Computed values

Crystal, Symmetry, System, Functional, Remark, Result, experiment
GaAl₂N₃, Immm, uniaxial strain ∥ [100]: +1.6%, GGA-PBEsol, -, ε(0) 27.6, -
ZrCl₄, P2/c, at 6 gigapascals, GW (G0W0 from PBE), -, theoretical energy gap 4.97 eV, -
A15 V3Ga, Pm-3n, -, r2SCAN meta-GGA, -, ρ 6.859 g/cm³; nearest-neighbor distance averaged over all atoms 2.450 Å; a 4.759 Å; mean Ga-site bond distance (CN = 12) 2.660 Å, "density = 6.6 g/cm³ (A15 (Cr3Si type)), a = 4.817 Å (A15)"
CrFeCl₄, Cm, under biaxial strain of +2.4% in the (001) plane, DFT-LDA, -, density of states within about 0.2 eV of the Fermi energy 0.793 states/eV per atom; spin polarization ratio near the Fermi energy -45.69 %; maximum local spin moment 3.427 μB; strain energy 6.715 meV atom⁻¹; mean in-plane stress σ_∥ (positive = tensile) 2.219 GPa, -
ordered Si₀.₅Ge₀.₂₅Sn₀.₂₅, R3m, uniaxial strain ∥ [11̄00]: +1.6%, r2SCAN meta-GGA, "doubtful: differences from other cells or methods may come from unequal k-meshes, smearings or other settings", lowest optical phonon frequency at Γ (imaginary shown as negative) 65.04 1/cm, -
In₆AlP₅As₂, R3m, under biaxial strain of -1.5% in the (0001) plane, GGA-PBEsol, -, volume per atom 24.8 Å^3/atom, -
K₃SI, R3, -, r²SCAN+D4, -, electron effective mass 0.39 m_e, -
TaSi₃C₂Ge₂, Pm, -, GGA-PBE, -, density of states within about 0.2 eV of the Fermi energy 0.176 states/eV per atom, -
MoCr2Si6, C222, -, DFT-LDA, doubtful: it includes the strain energy of another functional's geometry, formation enthalpy -0.45 eV/atom, -
Heusler FeCo₂In, Fm3̄m, uniaxial strain ∥ [111]: -2%, GGA-PBEsol, -, a 5.865 Å; ρ 9.502 g/cm³; nearest-neighbor distance averaged over all atoms 2.487 Å; shortest In nearest-neighbour distance 2.516 Å; distance from indium to the furthest atom in its first coordination sphere 2.548 Å; average transverse strain 0.546 %, unstrained FeCo2In (Fm-3m): a = 5.716 Å (diffraction)
SrZnNF, P4/nmm, -, GGA-PBEsol, -, bulk modulus 86 GPa, -
HfSnO₄, Cmmm, uniaxial strain ∥ [010]: -0.5%, GGA-PBE, without LO-TO splitting, top zone-centre optical mode 744 1/cm, -
Cu₃AgBr₄, P4̄3m, under biaxial strain of -1% in the (001) plane, GGA-PBE, -, volume per atom 25.4 Å^3/atom, -
BaPbTi₂O₆, P4mm, -, revTPSS, -, theoretical energy gap 1.67 eV, -
ordered Ga₀.₅Al₀.₅, R3̄m, -, GGA-PBEsol, -, ρ 4.802 g/cm³; nearest-neighbor distance averaged over all atoms 2.810 Å; a 2.934 Å; c lattice constant 13.45 Å; mean Ga-site bond distance (CN = 12) 2.872 Å, -
HgAlW₂O₈, C2/c, -, GGA-PBEsol, -, ρ 8.719 g/cm³; nearest-neighbor distance averaged over all atoms 1.897 Å; a 9.548 Å; lattice parameter b 11.42 Å; c lattice constant 5.053 Å; conventional unit-cell parameter β 91.41 degrees, -
MnFePtNi, Pmmm, -, SCAN, doubtful: it includes the strain energy of another functional's geometry, formation enthalpy -0.39 eV/atom, -
K₂CuCl₄, P4/mmm, -, WC, not the ground state; doubtful: it includes the strain energy of another functional's geometry, formation enthalpy -1.39 eV/atom, "K2CuCl4 (phase not stated): formation enthalpy = -1104 kJ/mol (single crystal, 298.15 K)"
Ge3Si, P3m1, -3% biaxial strain in the (0001) plane, GFN1-xTB (tight binding), -, strain energy 22.09 meV atom⁻¹; mean in-plane stress σ_∥ (positive = tensile) -5.217 GPa, -
Hg5Zn3SSe7, R3m, -, Stillinger-Weber (force field), -, bulk modulus 59 GPa, -
LaAlO₃, Imma, at 4.5 gigapascals, GGA-PBE, -, electron effective mass 0.62 m_e, -
ZnSn₃, P6₃/mmc, -, MS2, -, volume per atom 23.4 Å^3/atom, -
Mg2HgZn2Te5, Cm, R3m order with 0% unlike pairs, SevenNet-l3i5 (machine-learned potential), -, volume per atom 33.0 Å^3/atom, -
TiAgGe, I4/mmm, -, GGA-PBEsol, -, formation enthalpy -0.33 eV/atom, -
HfZrRe₂Si₂, Pm, -, r2SCAN meta-GGA, -, density of states within about 0.4 eV of the Fermi energy 0.237 states/eV per atom, -
ordered Sc₀.₅In₀.₅N, P4/mmm, uniaxial strain ∥ [001]: +1%, DFT-LDA, -, theoretical energy gap 0.57 eV, -
LaRu₂As₂, I4/mmm, -, GGA-PBE, -, density of states within about 0.2 eV of the Fermi energy 0.532 states/eV per atom, -
TiNbN₂, P4/mmm, under biaxial strain of +1.6% in the (110) plane, DFT-LDA, -, density of states within about 0.2 eV of the Fermi energy 0.477 states/eV per atom; strain energy 12.15 meV atom⁻¹; mean in-plane stress σ_∥ (positive = tensile) 12.22 GPa, -
Sm₅Co₂Al₄, Pbam, -, GGA-PBE, -, volume per atom 22.5 Å^3/atom, -
MgTl2CrF7, Ima2, -, r2SCAN meta-GGA, -, maximum local spin moment 2.870 μB, -
Sn₃As₅, R3m, at 1 gigapascals, rev-vdW-DF2, doubtful, density of states within about 0.2 eV of the Fermi energy 0.297 states/eV per atom, -
ordered Sn₀.₅Si₀.₅O₂, Cmmm, -, HSE06@PBE, -, theoretical energy gap 4.04 eV, -